Computed values

compound & space group & case & functional & remark & result & lab value \\
\hline
Sn3Sb4 & P63/m & - & PET-MAD-S 1.6 (machine-learned potential) & - & Voigt–Reuss–Hill shear modulus 5.48 GPa; polycrystalline Young's modulus (Hill) 14.64 GPa; elastic constant C$_{11}$ 18.97 GPa; elastic constant C$_{12}$ 12.21 GPa; elastic constant C$_{13}$ 10.45 GPa; elastic constant C$_{33}$ 32.24 GPa & - \\
hafnium titanium nitride Hf$_{3}$Ti$_{4}$N$_{7}$ & R$\bar{3}$m & - & GGA-PBE & - & cell length a 3.102 angstrom; c-axis lattice parameter 53.00 angstrom; crystal density 9.305 g cm⁻³; average nearest-neighbor distance ⟨d$_{NN}$⟩ 2.184 angstrom; shortest Hf–X distance (X in the first shell) 2.220 angstrom; longest center-to-vertex distance in the Hf coordination polyhedron 2.246 angstrom & - \\
LaTe3 & Cmcm & - & PBE+D3(BJ) & - & longest center-to-vertex distance in the Te coordination polyhedron 3.391 angstrom & - \\
tantalum titanium vanadium silicide TaTi$_{2}$VSi$_{4}$ & Pmm2 & - & GGA-PBE & - & density of electronic states g(E) within roughly 0.2 eV on either side of the Fermi level 0.602 states/eV per atom & - \\
SrSnO3 & Imma & -3% biaxial strain in the (001) plane & rigid-ion Morse (force field) & - & E$_{strained}$ − E$_{unstrained}$ 23.11 meV atom⁻¹; average in-plane stress (σ$_{xx}$ + σ$_{yy}$)/2 (tensile > 0) -9.630 GPa & - \\
Mn-Fe-Ni compound MnFe$_{2}$Ni$_{3}$ & P2/m & - & r²SCAN & doubtful: it includes the strain energy of another functional's geometry & formation energy from the elements -0.12 eV per atom & - \\
tin molybdenum selenide SnMoSe$_{4}$ & P$\bar{3}$m1 & lattice fixed to that of SnMoS$_{4}$ & rev-vdW-DF2 & - & average nearest-neighbor distance ⟨d$_{NN}$⟩ 2.599 angstrom; ⟨d$_{NN}$⟩ (Se site, 3-fold coordination) 2.599 angstrom & - \\
calcium tungsten nitride Ca$_{2}$WN$_{2}$ & C2/m & +1.5% equibiaxial strain in (100) & SevenNet-0 (machine-learned potential) & - & E$_{strained}$ − E$_{unstrained}$ 2.807 meV atom⁻¹; average in-plane stress (σ$_{xx}$ + σ$_{yy}$)/2 (tensile > 0) 1.694 GPa & - \\
Al2PAs & R3m & -1.2% biaxial strain in the (0001) plane & GGA-PBEsol & - & mean atomic volume 21.3 Å^3/atom & - \\
germanium telluride & - & two-dimensional (2D) nanosheet, strained +1% along both in-plane axes & SevenNet-0 (machine-learned potential) & - & E$_{strained}$ − E$_{unstrained}$ 1.187 meV atom⁻¹; average in-plane stress (tensile positive) 0.421 N/m & - \\
8H-silicon carbide & - & uniaxial strain ∥ [1$\bar{1}$00]: -0.8% & Tersoff (force field) & - & mean atomic volume 10.0 Å^3/atom & unstrained SiC (8-layer polytype, P63mc): volume = 10.34 Å³/atom (diffraction) \\
indium gallium antimonide InGa$_{2}$Sb$_{3}$ & Imm2 & - & PET-OMAD-S (machine-learned potential) & - & Voigt–Reuss–Hill shear modulus 22.60 GPa; polycrystalline Young's modulus (Hill) 58.14 GPa; Hill-averaged Poisson ratio 0.286; Vickers hardness predicted by an empirical model 3.412 GPa; longitudinal wave velocity of the polycrystalline aggregate 3.661 km s⁻¹; polycrystalline shear wave velocity 2.003 km s⁻¹ & - \\
ordered Sn$_{0.5}$Ge$_{0.5}$S$_{2}$ & - & two-dimensional (2D) nanosheet & DFT-LDA & - & EA 6.06 eV & - \\
ordered W$_{0.5}$Mo$_{0.5}$ & Cmme & +0.75% equibiaxial strain in (001) & GGA-PBEsol & - & longest center-to-vertex distance in the W coordination polyhedron 2.740 angstrom; lattice strain Δd/d$_{0}$ of the (001) planes -0.685 % & - \\
Zr$_{2}$Ta$_{3}$C$_{3}$Si$_{2}$ & R3m & - & PET-OMAD-S (machine-learned potential) & - & softest optical mode frequency at q = 0 (negative if unstable) 31.42 1/cm & - \\
cubic zirconium oxysulfide & - & - & GGA-PBEsol & - & theoretical band gap E$_{g}$ 2.37 eV & - \\
Pd$_{2}$Pt$_{4}$GeSi$_{2}$ & Immm & under uniaxial strain of +3% in the [010] direction, other dimensions fixed & GGA-PBEsol & - & density of electronic states g(E) within roughly 0.2 eV on either side of the Fermi level 0.331 states/eV per atom; E$_{strained}$ − E$_{unstrained}$ 11.60 meV atom⁻¹; uniaxial stress (tension positive) 7.752 GPa & - \\
Ni-Cu compound NiCu & P$\bar{6}$m2 & - & RPBE & - & Fermi velocity averaged over the Fermi surface 3.443 10⁵ m/s & - \\
niobium tungsten molybdenum sulfide NbWMoS$_{6}$ & Cm & -1.5% equibiaxial strain in (010) & r2SCAN+D3(BJ) & - & density of electronic states g(E) within roughly 0.2 eV on either side of the Fermi level 0.308 states/eV per atom; E$_{strained}$ − E$_{unstrained}$ 4.087 meV atom⁻¹; average in-plane stress (σ$_{xx}$ + σ$_{yy}$)/2 (tensile > 0) -2.268 GPa & - \\
Ca$_{2}$SbPO$_{6}$ & Fm$\bar{3}$m & at 8 gigapascals & GGA-PBE & - & mean atomic volume 11.6 Å^3/atom & - \\
Al$_{3}$Tl$_{3}$P$_{3}$SbAs$_{2}$ & P31m & at 2 gigapascals & B3LYP & - & theoretical band gap E$_{g}$ 1.19 eV & - \\
ordered MoS$_{1.75}$Se$_{0.25}$ & Pm & - & PBE+D3(BJ) & - & cell length a 5.477 angstrom; b-axis lattice constant 3.164 angstrom; c-axis lattice parameter 12.17 angstrom; crystal density 5.410 g cm⁻³; average nearest-neighbor distance ⟨d$_{NN}$⟩ 2.408 angstrom; β (conventional cell) 90.02 degrees & - \\
cobalt nickel silicide CoNiSi$_{4}$ & R$\bar{3}$m & -0.8% equibiaxial strain in (0001) & GFN1-xTB (tight binding) & - & E$_{strained}$ − E$_{unstrained}$ 1.168 meV atom⁻¹; average in-plane stress (σ$_{xx}$ + σ$_{yy}$)/2 (tensile > 0) -1.647 GPa & - \\
Nb-V-Re compound Nb$_{2}$VRe & P2/m & under uniaxial strain of +2% in the [010] direction, other dimensions fixed & GGA-PBEsol & - & softest optical mode frequency at q = 0 (negative if unstable) 149.5 1/cm & - \\